In the lab, Ti2N (I41/amd) shows a volume of 12.58 Å³/atom (diffraction). dititanium nitride (Cmcm) was studied in GFN1-xTB (tight binding) (remark: doubtful: it relaxed to a cell whose proportions differ from the given one's by over 8%), where its volume equals 12.1 Å³/atom. Ti₂NiAl₃ (P3m1) was studied in PBEsol, where its volume equals 15.1 Å³/atom. Within Stillinger-Weber (force field), Cd₂Zn₃S₃Se₂ (Imm2) is found to have a volume of 22.9 Å³/atom. Within GFN1-xTB (tight binding), InGa₃BAs₅ (R3m) is found to have a volume of 22.0 Å³/atom. Experimentally, unstrained BaIrF6 (R-3) has a volume of 14.38 Å³/atom (293 K, diffraction). barium hexafluoroiridate(IV) (R3̄m) (+0.75% equibiaxial strain in (112̄0)) was studied in PBEsol, where its volume equals 14.6 Å³/atom. In experiments on unstrained CdS (F-43m), the volume is 24.81 Å³/atom (diffraction). zinc-blende cadmium monosulfide (-0.5% equibiaxial strain in (110)) was studied in r2SCAN-L, where its volume equals 25.5 Å³/atom. Y4Ru3In (P4/mmm) was studied in PBEsol, where its volume equals 20.5 Å³/atom. CsCl-type MoAl was studied in TM, where its volume equals 15.0 Å³/atom. titanium monoarsenide (P6₃/mmc) (under 5 GPa pressure) was studied in PBEsol, where its volume equals 16.2 Å³/atom. Within vdW-DF3-opt2, In₂AlNAs₂ (Cm) is found to have a volume of 21.8 Å³/atom. Within BEEF-vdW, CsGeSb (P3m1) is found to have a volume of 38.5 Å³/atom. Within HSE06, elpasolite caesium silver bismuth bromide (+1% equibiaxial strain in (001)) is found to have a volume of 37.6 Å³/atom. Ra2SrCaBr8 (C2/m) (+2% uniaxial strain along [010]) was studied in HISS, where its volume equals 36.4 Å³/atom. Experiment gives VRh (P4/mmm) a volume of 13.58 Å³/atom (diffraction). VRh (Cmmm) was studied in SevenNet-0 (machine-learned potential), where its volume equals 13.7 Å³/atom. Within MS-PBEl, Ta₅V (P3̄m1) is found to have a volume of 17.1 Å³/atom. Within HSE06, TiV₂ (Fd3̄m) is found to have a volume of 14.6 Å³/atom.